DFT results

1. C₂MoTi (space group R3̄m), +2.4% strain applied along the [0001] axis: PBE DOS near EF (about ±0.2 eV) 0.337 states/eV per atom, Fermi velocity averaged over the Fermi surface 5.039 10⁵ m/s, strain energy 8.104 meV atom⁻¹, tension-positive uniaxial stress 10.81 GPa
2. Ta2O5 (space group Pmm2), +2% biaxial strain in the (001) plane: SevenNet-0 (machine-learned potential) (remark: doubtful) strain energy 13.75 meV atom⁻¹, mean in-plane stress (negative in compression) 8.333 GPa
3. NaNbS2 (space group P63/mmc), -3% biaxial strain in the (11-20) plane: PBEsol unit-cell edge length a 3.316 angstrom, cell parameter along the c axis 13.76 angstrom, volumetric mass density 4.456 g/cm^3, average nearest-neighbour interatomic distance 2.517 angstrom, d_min(Nb–first shell) 2.450 angstrom, longest center-to-vertex distance in the Nb coordination polyhedron 2.481 angstrom [experimental value: unstrained NaNbS2 (P63/mmc): a = 3.336, c = 14.52 Å]
4. Ti2Rh3Co3 (space group P-4m2): PBE cell volume per atom 12.9 Å³/atom
5. TiGeO4 (space group Pnc2), on the lattice of SnGeO4: HSE03 calculated Eg (direct) 3.664 eV
6. CuFe₂O₆Sr₃ (space group P4/mmm), (001)-plane biaxial strain: -1.6%: PET-OMat-S (machine-learned potential) strain energy 5.820 meV atom⁻¹, mean in-plane stress (negative in compression) -4.000 GPa
7. MoNbS₄ (space group P6̄m2): r2SCAN+rVV10 (remark: without LO-TO splitting) highest phonon wavenumber at q = 0 (without LO–TO splitting) 450 1/cm
8. Co (space group Fm3̄m), (110)-plane biaxial strain: +1%: MACE-MPA-0 (machine-learned potential) cell volume per atom 11.1 Å³/atom [experimental value: unstrained Co (Fm-3m): volume 11.13 Å³/atom (291 K, diffraction)]
9. In3GaTe4 (space group I-42m): MACE-MPA-0 (machine-learned potential) ΔHf -0.32 eV per atom
10. InGaAlSb3 (space group Cm), started as Cm (form 1): MACE-MPA-0+D3(BJ) (machine-learned potential) cell volume per atom 30.7 Å³/atom
11. ordered Ga₀.₈Al₀.₂As₀.₄Sb₀.₆ (space group R3m): PBEsol ΔHf -0.16 eV per atom
12. CuHf₅Sn₃ (space group P6₃/mcm), (0001)-plane biaxial strain: +2%: r2SCAN cell volume per atom 21.0 Å³/atom
13. AgCuAu2Sn2 (space group Cmcm): RPBE cell volume per atom 20.6 Å³/atom
14. As₄Ga₅InSb₂ (space group Pm): PBEsol volumetric mass density 5.457 g/cm^3, average nearest-neighbour interatomic distance 2.502 angstrom, unit-cell edge length a 7.214 angstrom, length of lattice vector b 4.154 angstrom, cell parameter along the c axis 10.22 angstrom, conventional unit-cell parameter β 90.10 °
15. HgZn3S4 (space group Pm), at 4.5 GPa: PBEsol lowest zone-center optical phonon frequency (negative if imaginary) 20.60 1/cm
16. ordered Ge₀.₅Si₀.₅SSe (space group C2), +1% strain applied along the [001] axis: LDA orientationally averaged effective hole mass (harmonic average) 0.980 mₑ, strain energy 0.142 meV atom⁻¹, tension-positive uniaxial stress 0.249 GPa